{"compound": "SnFe3", "space_group": "P63/mmc, no. 194", "method": "WC", "net moment [μB/atom]": 1.64, "measured": "net moment = 1.7 μB/atom (at 2 K, by SQUID magnetometry, on a single crystal)"}
{"compound": "iron diantimonide (FeSb2)", "space_group": "I4/mcm, no. 140", "system": "uniaxial strain ε = +1% along [001]", "method": "optB86b-vdW", "density of states within about 0.2 eV of the Fermi level [states/eV per atom]": 0.858, "largest spin moment on one atom [μB]": 1.333}
{"compound": "PtHfSe2Te2", "space_group": "P2/m, no. 10", "method": "rev-vdW-DF2", "density of states within about 0.2 eV of the Fermi level [states/eV per atom]": 0.311}
{"compound": "Mo4S3Se4Te", "space_group": "Cm, no. 8", "method": "r²SCAN+rVV10", "remark": "doubtful: it includes the strain energy of another functional's geometry", "energy of formation [eV/atom]": -0.79}
{"compound": "CuScSrS3", "space_group": "Cmcm, no. 63", "system": "keeping the SrLuCuS3 lattice", "method": "AM05", "hole mass (harmonic mean over directions) [m_e]": 0.558}
{"compound": "FeMn2Rb5O6", "space_group": "I-42d, no. 122", "method": "PBE+U", "net moment [μB/atom]": 0.36}
{"compound": "LaNdB4C4", "space_group": "P4/m", "method": "DFT (PBEsol)", "density of states within about 0.2 eV of the Fermi level [states/eV per atom]": 0.696, "spin polarisation near the Fermi level [%]": 75.46, "largest spin moment on one atom [μB]": 3.029}
{"compound": "Co4WTi", "space_group": "R-3m, no. 166", "method": "DFT (r2SCAN)", "density of states within about 0.4 eV of the Fermi level [states/eV per atom]": 1.089, "spin polarisation near the Fermi level [%]": -25.13, "largest spin moment on one atom [μB]": 1.664}
{"compound": "marcasite-type ruthenium diantimonide", "method": "r²SCAN+rVV10", "shear modulus (Hill average) [GPa]": 90.65, "Young's modulus (Hill average) [GPa]": 221.0, "Poisson's ratio (Hill average)": 0.219, "longitudinal speed of sound in a polycrystal [km/s]": 5.300, "transverse speed of sound in a polycrystal [km/s]": 3.179}
{"compound": "Ni3ZrGeSi3", "space_group": "Pm, no. 6", "method": "MACE-MPA-0 (machine-learned potential)", "energy of formation [eV/atom]": -0.43}
{"compound": "t-hafnium oxide", "method": "DFT (PBE)", "density [g/cm³]": 10.30, "mean distance to the nearest neighbour [Å]": 2.061, "lattice constant a [Å]": 3.594, "lattice constant c [Å]": 5.256, "shortest distance from Hf to another atom [Å]": 2.061, "measured": "HfO2 (tetragonal, P42/nmc): density = 10.01 g/cm³ (theoretical density)"}
{"compound": "W2SeTe3", "space_group": "P-3m1, no. 164", "system": "P-3m1 ordering, 20% unlike pairs", "method": "r²SCAN+rVV10", "volume [Å³/atom]": 24.3}
{"compound": "ZrNbTi2Ge2Si6", "space_group": "C2", "method": "DFT (r2SCAN)", "density of states within about 0.4 eV of the Fermi level [states/eV per atom]": 0.265}
{"compound": "TiHf2NbSi8", "space_group": "Pmm2", "method": "PW91", "density of states within about 0.4 eV of the Fermi level [states/eV per atom]": 0.356}
{"compound": "Ni2Te3O8", "space_group": "C2/c, no. 15", "method": "DFT (r2SCAN)", "net moment [μB/atom]": 0.00}
{"compound": "Cs2SiF6", "space_group": "Fm-3m", "system": "on the lattice of Tl2SiF6", "method": "DFT (r2SCAN)", "mean distance to the nearest neighbour [Å]": 1.987, "mean distance from the Cs site to its 12 nearest neighbours [Å]": 3.014}